DFT results

PBE+D3(BJ) predicts that GaZn$_3$BN$_4$ in No. 9 has an effective mass of electrons of 0.23 m₀.
PBE gives a substitutional Fe impurity at the Ni site in CuAl2-type NiZr$_2$ (on 1 of 8 sublattice sites) an a-axis lattice constant of 6.465 angstrom, a c-axis lattice parameter of 5.299 angstrom, a mean dopant-site bond length (CN = 10) of 2.718 angstrom and a ΔV$_{atom}$/V$_{atom}$ of 0.032 %.
PBEsol predicts that neutral F in an interstitial position in 4H-carborundum in No. 186 (C-rich limit, 32-atom supercell) has a defect formation enthalpy ΔH$_f$ of 1.9 eV.
r²SCAN+rVV10 predicts that the (0001) surface of Ni$_3$Hf in No. 166 (19.0 Å thick) has a surface energy per unit area of 2.7 J m⁻².
LDA predicts that the (10$\bar{1}$0) surface of Zn$_3$SnMg$_2$S$_3$Se$_3$ in No. 157 (18.1 Å thick) has an electron affinity of 3.7 eV.
PBEsol predicts that the (010) surface of Ni2Cu3Al5 in Cm (4.0 Å film) has an avg. NN distance r$_{NN}$ of 2.413 angstrom, a z$_{max}$ − z$_{min}$ of the slab's atomic positions of 2.302 angstrom and a smallest interatomic separation of 2.382 angstrom.
PBE gives the neutral Al vacancy in AlGaInP$_3$ in No. 8 (supercell size: 36 atoms) an average outward breathing displacement of the defect's nearest neighbours of -0.091 angstrom and a maximum displacement of a host atom from its unrelaxed position of 0.223 angstrom.
PBEsol predicts that In3PAs2 in P3m1 has a formation energy of -0.2 eV per atom.
PBEsol predicts that a substitutional Zr impurity at the Nb site (site 4 of 6) in Nb$_6$AsP$_5$ in No. 8 (on 1 of 18 sublattice sites) (remark: doubtful: it includes the strain energy of another functional's geometry) has an energy of substitution of -0.3 eV.
r2SCAN predicts that the (010) surface of TiNbO4 in Cmmm (13.6 Å film) (remark: doubtful: it includes the strain energy of another functional's geometry) has a surface energy per unit area of 0.6 J m⁻².
LDA predicts that MnPS$_3$ (manganese thiophosphate) in No. 12 has a maximum atom-resolved spin moment of 3.993 μ_B. As measured, MnPS3 (C2/m) has an ordered moment of 4.43 μB (monoclinic layered, antiferromagnetic, for Mn, neutron powder diffraction).
LDA predicts that Sn$_3$GeSi$_2$N$_8$ in No. 6 (remark: doubtful: it includes the strain energy of another functional's geometry) has a formation energy of -0.5 eV per atom.